Calculated properties

According to HISS+SOC, tetragonal N2 Pd1 Y2 (space group I4/mmm) (remark: doubtful) has a theoretical E_gap of 0.6 eV.
At the r²SCAN level, cubic Rh1 Ru1 Ta2 (space group Fm-3m) shows an average DOS within approximately ±0.2 eV of the Fermi level of 1.379 states/eV per atom and a Fermi velocity averaged over the Fermi surface of 3.366 10⁵ m/s.
According to r²SCAN, AgIn2SnBi (space group P3m1) has a ρ of 8.009 g/cm^3, an average distance from each atom to its closest neighbor of 2.905 Å, an a of 4.567 Å, a c-axis length of 7.636 Å and an average nearest-neighbor distance at the 7-coordinate Ag site of 2.908 Å.
At the GGA-PBEsol level, InAl7As5P3 (space group R3m) (remark: without LO-TO splitting) shows an ω_max(Γ) of 446 1/cm.
At the DFT-LDA level, rhombohedral Cs1 O3 Rb1 Sn2 (space group R-3m) (-2.4% biaxial strain parallel to (10-10), zero out-of-plane strain) shows a strain energy per atom of 6.472 meV/atom and an average in-plane stress (σxx + σyy)/2 (tensile > 0) of -1.962 GPa.
According to DFT-LDA, orthorhombic C1 Si1 (space group Imm2) (under biaxial strain of +3% in the (001) plane) has an average volume per atom of 12 Å³ per atom. In experiments on unstrained C1 Si1 (R3m), the volume is 10.33 Å³/atom (diffraction).
According to PET-OMat-S (machine-learned potential), hexagonal C2 Ga1 Si1 V4 (space group P-6m2) has a formation enthalpy of -0.6 eV/atom.
At the rev-vdW-DF2 level, orthorhombic O3 Ti1 (space group Cmcm) (remark: doubtful: it includes the strain energy of another functional's geometry) shows a formation enthalpy of -2.3 eV/atom.
At the GGA-PBEsol level, Mg4SeTe3 (space group R3m) (-0.8% biaxial strain in the (0001) plane) shows a strain energy per atom of 0.823 meV/atom and an average in-plane stress (σxx + σyy)/2 (tensile > 0) of -0.527 GPa.
According to HISS+SOC, Au2ZnGeTe4 (space group I-4) (remark: doubtful: the gap is so narrow that the bands may be inverted) has a CBM effective mass of 0.03 m₀.
According to PBEsol0+SOC, PbSn2ZnSeS3 (space group Cm) has a theoretical E_gap of 1.8 eV.
At the r²SCAN level, Cu2Sb-type MnAlGe (space group P4/nmm) (at p = 20 GPa) shows a magnetic moment per atom of 0.7 μ_B/atom. In the lab, MnAlGe (Cu2Sb type, P4/nmm) at ambient pressure shows a saturation moment per atom of 0.567 μB (spontaneous moment).
At the GGA-PBEsol level, orthorhombic Mo3 Nb5 (space group Cmmm) (in the V5Mo3 lattice) shows an average DOS within approximately ±0.2 eV of the Fermi level of 0.587 states/eV per atom.
According to PET-OMat-S (machine-learned potential), HfTaNb (space group I4mm) has a c44 of 23.00 GPa, a Poisson's ratio (Voigt–Reuss–Hill average) of 0.382, a longitudinal acoustic velocity (polycrystalline average) of 3.734 km s⁻¹, a vt (polycrystal) of 1.635 km s⁻¹ and a Debye temperature from elastic constants of 203.5 K. When HfTaNb (alloy, Im-3m) is measured, the Debye temperature is 189 K (calorimetric, relaxation calorimetry).
At the GGA-PBEsol level, Cu2InAlO4 (space group P2/m) shows a theoretical smallest valence-to-conduction band gap at the same k-point of 1.164 eV.
At the HSE level, trigonal C2 Cs1 Pt1 Rb1 (space group P3m1) shows an average volume per atom of 28 Å³ per atom.
At the GGA-PBEsol level, tetragonal La1 P1 Rh1 (space group I4_1md) shows a formation enthalpy of -1.3 eV/atom.
At the r²SCAN level, trigonal Ag2 F1 O2 Rh1 (space group P-3m1) shows a CBM effective mass of 1.48 m₀.
According to PBEsol+DMFT, hexagonal B1 Rh1 (space group P-6m2) has a theoretical E_gap of 0.0 eV.
At the r²SCAN+rVV10 level, tetragonal Ca1 Sb1 Sr1 (space group I4/mmm) shows a formation enthalpy of -1.1 eV/atom.
According to r²SCAN, monoclinic Cr1 Ge4 V3 Zr4 (space group C2/m) (at p = 10 GPa) has a maximum distance from Ge to its first-shell neighbors of 2.795 Å and a change in cell volume of -5.458 %.
At the GAM level, cubic Ag1 In1 Zr1 (space group F-43m) shows an average volume per atom of 24 Å³ per atom.
At the HSE level, Sc4P3S (space group Cmmm) shows a theoretical E_gap of 0.0 eV.
According to PET-OMat-S (machine-learned potential), LiNi7 (space group Fm-3m) has an average volume per atom of 11 Å³ per atom.
According to r²SCAN, Ba2SrCl6 (space group P-62m) (+4.5% shear strain between [1-100] and [0001]) has a theoretical E_gap of 4.9 eV.
According to HSE, tetragonal Cs2 F4 Zn1 (space group I4/mmm) has a wavenumber of the lowest-lying optical phonon at the Brillouin zone centre (negative if imaginary) of 60.02 1/cm.
According to r²SCAN, monoclinic Al3 As2 Ga1 Ge1 Se1 (space group Cm) has an average volume per atom of 23 Å³ per atom.
According to EAM (force field), tetragonal Pd2 Ti1 (space group I4/mmm) (ε_[100] = +3%, uniaxial) has an average volume per atom of 16 Å³ per atom.
According to HSE, rhombohedral ordered PbS0.25Se0.5Te0.25 (space group R3m) has a theoretical smallest valence-to-conduction band gap at the same k-point of 0.912 eV.
According to GGA-PBEsol, rhombohedral As2 Ba4 Br1 H1 (space group R-3m) (+3% biaxial strain parallel to (0001), zero out-of-plane strain) has a strain energy per atom of 12.47 meV/atom and an average in-plane stress (σxx + σyy)/2 (tensile > 0) of 1.890 GPa.
At the GGA-PBEsol level, monoclinic Ba1 O8 P2 Si1 (space group C2/m) (remark: without LO-TO splitting) shows an ω_max(Γ) of 1187 1/cm.
According to BEEF-vdW, monoclinic ordered ScP0.25As0.25Sb0.5 (space group P2/m) has an average volume per atom of 23 Å³ per atom.